DFT results

When hexagonal Laves phase Co3Mn2Ge (-1.5% (11-20) biaxial strain) is calculated with PET-OMat-S (machine-learned potential), the volume is 12 Å³/atom.
When Mn5CoSi6 (space group Immm) is calculated with PBEsol (remark: not the ground state; without LO-TO splitting), the highest zone-center phonon is 477 cm-1.
As measured, unstrained CdO (Fm-3m) has a volume of 12.94 Å³/atom (diffraction). When wurtzite CdO (space group P63mc) (+2% uniaxial strain along [11-20]) is calculated with r²SCAN, the volume is 16 Å³/atom.
We ran SCAN on InTlF6 (space group R-3, rhombohedral) (remark: doubtful) and found that its hole mass (harmonic mean over directions) is 2.096 m_e.
We ran PBEsol on SrCuSb (space group P4/nmm) (remark: doubtful: differences from other cells or methods may come from unequal k-meshes, smearings or other settings) and found that its elastic constant C44 is 25.60 GPa.
Experimentally, ZnCu2SiS4 (Pc) has a = 6.134 Å (synchrotron powder X-ray diffraction, on the paper's own axes). Experimentally, unstrained ZnCu2SiS4 (β, orthorhombic) has a density of 3.981 g/cm³ (180 K, X-ray density). We ran HSE06 on wurtzite-kesterite ZnCu2SiS4 (-1.5% (001) biaxial strain) and found that its lattice constant a is 6.050 Å, its lattice constant b is 6.311 Å, its lattice constant c is 9.662 Å, its density is 4.023 g/cm³, its mean distance to the nearest neighbour is 2.193 Å and its shortest distance from S to its first shell of neighbours is 2.125 Å.
We ran HSE06 on Fe3B (space group I-42m, tetragonal) (ε_biax = +3% in the (001) plane, all other strains zero) and found that its calculated band gap is 0.0 eV.
We ran r²SCAN on Pb3K (space group R-3m, rhombohedral) and found that its density is 8.115 g/cm³, its mean distance to the nearest neighbour is 3.355 Å, its lattice constant a is 7.428 Å, its lattice constant c is 25.46 Å and its mean distance from the K site to its 12 nearest neighbours is 3.707 Å.
We ran rVV10 on C2N2O6S2 (space group C2/c) (at 6 GPa) (remark: without LO-TO splitting) and found that its highest zone-center phonon is 1651 cm-1.
We ran r²SCAN on Ga2SbAs (space group Imm2) and found that its density is 5.125 g/cm³, its mean distance to the nearest neighbour is 2.514 Å, its lattice constant a is 8.368 Å, its lattice constant b is 10.18 Å and its lattice constant c is 10.22 Å.
We ran SevenNet-0+D3(BJ) (machine-learned potential) on NbCsRb2O4 (space group I-42m, tetragonal) and found that its shear modulus (Hill average) is 9.44 GPa, its Young's modulus (Hill average) is 25.85 GPa, its elastic constant C11 is 51.66 GPa, its elastic constant C12 is 25.10 GPa, its elastic constant C13 is 28.66 GPa and its elastic constant C33 is 33.96 GPa.
We ran PBEsol on Rb3KHg2Pb2 (space group Pm) and found that its mean distance from the Hg site to its 2 nearest neighbours is 2.857 Å.
We ran MS0 on SnGa3Co4 (space group P4/mmm, tetragonal) (uniaxial strain ε = -1.5% along [100]) and found that its density of states within about 0.2 eV of the Fermi level is 0.385 states/eV per atom.
When ZrGe5P8 (space group I-4, tetragonal) is calculated with revTPSS (remark: doubtful: it includes the strain energy of another functional's geometry), the formation energy is 0.0 eV/atom.
We ran PBEsol on NiPdCo4 (space group Cm, monoclinic) and found that its calculated band gap is 0.0 eV.
We ran evGW0@r²SCAN on CdK4Cl6 (space group R-3c, rhombohedral) (ε_biax = +3% in the (0001) plane, all other strains zero) and found that its calculated band gap is 7.2 eV.
We ran HSE12s on Ni5Co7 (space group Pmm2, orthorhombic) and found that its density of states within about 0.4 eV of the Fermi level is 0.252 states/eV per atom, its spin polarisation near the Fermi level is -22.27 % and its largest spin moment on one atom is 2.237 μB.
When AlCr2LuO6 (space group R3, rhombohedral) (lattice parameters set to ScCr2AlO6 values) is calculated with PBEsol+U, the largest spin moment on one atom is 2.885 μB.
We ran MACE-MPA-0 (machine-learned potential) on Cd6HgTe7 (space group I-4m2, tetragonal) and found that its shear modulus (Hill average) is 12.16 GPa, its Young's modulus (Hill average) is 32.53 GPa, its elastic constant C11 is 54.05 GPa, its elastic constant C12 is 17.68 GPa, its elastic constant C13 is 28.93 GPa and its elastic constant C33 is 42.37 GPa.
When a sheet of AmOBr (+0.75% biaxial strain in its plane) is calculated with HSE06 (remark: doubtful), the calculated band gap is 2.2 eV.
When B2 PbS (6 GPa) is calculated with r²SCAN, the mean Fermi velocity is 4.863 10⁵ m/s.
We ran HSE06 on Pt5V3 (space group Cmmm, orthorhombic) and found that its density of states within about 0.4 eV of the Fermi level is 0.680 states/eV per atom.
We ran r²SCAN+rVV10 on MgHg4SeTe4 (space group Imm2) and found that its formation energy is -0.4 eV/atom.
When Sn3GaIn4Zr8 (space group I4/mmm, tetragonal) is calculated with PET-OMat-S (machine-learned potential), the bulk modulus is 94 GPa.
We ran r²SCAN on rhombohedral TaBiBa2O6 (6 GPa) (remark: doubtful) and found that its hole mass (harmonic mean over directions) is 0.395 m_e.
We ran PBEsol on GaYBr6 (space group Fm-3m, cubic) (remark: doubtful) and found that its hole mass (harmonic mean over directions) is 1.156 m_e.
We ran PET-MAD-S 1.6 (machine-learned potential) on Nb4Ir3Pt (space group P2/m) and found that its lowest optical phonon at the zone centre (negative if imaginary) is 62.00 cm⁻¹.
We ran PBEsol+DMFT on Nb2Pt2Se5Te3 (space group P3m1) and found that its largest lasting moment of a d shell in the paramagnet is 0.366 μB, its largest instantaneous moment of a d shell is 1.788 μB and its mass enhancement of the quasiparticles is 1.209.
We ran r²SCAN+rVV10 on Pt3Se4 (space group C2/m, monoclinic) and found that its density of states within about 0.2 eV of the Fermi level is 0.393 states/eV per atom.
We ran LDA on WTiAs (space group P-62m, hexagonal) (remark: doubtful: it includes the strain energy of another functional's geometry) and found that its formation energy is -0.5 eV/atom.
We ran r²SCAN0 on ordered Rb0.5Na2.5As (space group P3m1, trigonal) and found that its calculated band gap is 1.4 eV.
We ran TASK on ordered Hf0.5Zr0.25Ti0.25O2 (space group C2/m, monoclinic) and found that its hole mass (harmonic mean over directions) is 2.151 m_e.